BiMnVO5 (P-1): calculated and measured properties

Band gap. In the lab it is 1.8 eV (powder, diffuse reflectance). Calculations give 0.93 eV with PBEsol, 1.32 eV with r²SCAN+rVV10, 2.14 eV with r²SCAN+U, 1.48 eV with r2SCAN, 2.85 eV with HSE06 and 2.04 eV with r²SCAN+U+rVV10.

Néel temperature. In the lab it is 11.5 K (roughly, by magnetic susceptibility and heat capacity). Calculations give 34 K with r²SCAN+U.